Formula	Space group	System	experiment	Theory	Result
NdZnSbO	P4/nmm	+1.5% biaxial strain in the (001) plane, other dimensions held	-	DFT-LDA	⟨dNN⟩ 2.500 angstrom; shortest O–neighbor distance in the first coordination shell 2.311 angstrom; maximum distance from O to its first-shell neighbors 2.311 angstrom
Mo3P	I-42m	uniaxial strain ∥ [100]: -0.8%	unstrained Mo3P (I-42m): band gap 0 eV (a metal, no gap)	BLYP	computed bandgap 0.00 eV
In2GaAlS6	P-6m2	-	-	GW (G0W0 from PBE)	computed minimum direct band gap 1.242 eV
V2TiHfO8	Cmm2	uniaxial strain ∥ [100]: -1.2%	-	DFT (PBE)	magnetization M 0.17 μB/atom